Calculated properties

formula; symmetry; system; functional; T_c (isotropic Migdal–Eliashberg) [K]; expt.
V2RuN; P6_3/mmc; -; isotropic Eliashberg theory in r2SCAN; 2.1; -
MgNi6ZnN2; Fm-3m; -; isotropic Eliashberg theory in r2SCAN; 11.1; -
ZrTi3N4; Pm-3m; -; isotropic Eliashberg theory in r2SCAN; 14.9; -
CaCuAs2; Pnma; -; isotropic Eliashberg theory in r2SCAN; 1.4; -
ScPdGe; P-62m; -; isotropic Eliashberg theory in PBEsol; 1.6; superconducting temperature = 0.9 K (by resistivity and heat capacity, on a polycrystal)
Zr3Co3Tl; Cmcm; -; isotropic Eliashberg theory in PBEsol; 1.8; -
Sc2TiN3; Immm; spin-orbit: if heavy; isotropic Eliashberg theory in r2SCAN; 0.7; -
BaCoRuP2; I-4m2; -; isotropic Eliashberg theory in r2SCAN; 0.0; -
Y4ZrN5; I4/m; -; isotropic Eliashberg theory in r2SCAN; 0.2; -